Simulation summary

CaBe2As2 (P-3m1) (+2% uniaxial strain along [0001]) was studied in GW (G0W0 from PBEsol), where its theoretical direct band gap equals 2.068 eV. Within PET-OMat-S (machine-learned potential), Lu3Mn3Ga2Si (P-6) (-3% biaxial strain in the (0001) plane) is found to have a mean atomic volume of 17.8 Å³/atom. In the lab, unstrained Lu3Mn3Ga2Si (P-62m) shows a volume of 18.78 Å³/atom (diffraction). Al2ZnGeO6 (P-6m2) (under 1.5 GPa) was studied in DFT (LDA), where its mean atomic volume equals 9.9 Å³/atom. Within PBE+U, Ni3As4O14 (P-1) is found to have a mean atomic volume of 12.6 Å³/atom. Within SevenNet-0 (machine-learned potential), lanthanum lutetium oxide (P3m1) (biaxial ε_∥ = -0.8%, (0001) plane) is found to have a mean atomic volume of 14.6 Å³/atom. Within PET-OMat-S (machine-learned potential), Ir4Pd4GeSi7 (Pm) (+1.5% shear strain between [010] and [001]) is found to have a ΔE vs. the undeformed cell of 0.753 meV atom⁻¹ and a shearing stress of 1.076 GPa. TiZrMg2O6 (P4/mmm) was studied in DFT (PBEsol), where its density equals 3.813 g/cc, its avg. NN distance r_NN equals 2.071 Å, its length of lattice vector a equals 3.965 Å, its lattice parameter c equals 7.858 Å and its ⟨d⟩ from the Mg site to its 12 NNs equals 2.801 Å. ZrHfBr4Cl4 (P2) (uniaxially strained by +1.5% along [100]) was studied in HSE06@PBE, where its theoretical band-gap energy equals 4.34 eV. nickel monosilicide (Pmmn) (uniaxially strained by +1% along [010]) was studied in PET-OMat-S (machine-learned potential), where its ΔE vs. the undeformed cell equals 0.272 meV atom⁻¹ and its σ_uniaxial (tensile > 0) equals 0.914 GPa. Within SevenNet-0 (machine-learned potential), Sc2CdO4 (Fd-3m) is found to have a mean atomic volume of 13.4 Å³/atom. α-aluminum fluoride (under 4 GPa) was studied in DFT (PBE), where its mean atomic volume equals 10.5 Å³/atom. As measured, AlF3 (R-3c) at ambient pressure has a volume of 10.90 Å³/atom (diffraction). Within DFT (PBE), Hg2SeTe (R3m) is found to have a mean atomic volume of 33.7 Å³/atom. ordered Sn0.5Ge0.5O2 (Cmmm) was studied in GW (G0W0 from PBE), where its theoretical direct band gap equals 2.181 eV. Within DFT (PBEsol), SnPbSeTe (P4/mmm) ([110], [001] shear strain component = +1.2%) is found to have a ΔE vs. the undeformed cell of 0.206 meV atom⁻¹ and a shearing stress of 0.189 GPa. TiZrSr2O6 (Pmm2) was studied in DFT (PBE) (remark: doubtful), where its orientationally averaged effective hole mass (harmonic average) equals 1.507 m_0. ordered Sc0.5In0.5N (R-3m) (biaxial ε_∥ = +1%, (0001) plane) was studied in DFT (PBE), where its ΔE vs. the undeformed cell equals 2.873 meV atom⁻¹ and its average in-plane stress (tensile positive) equals 3.981 GPa.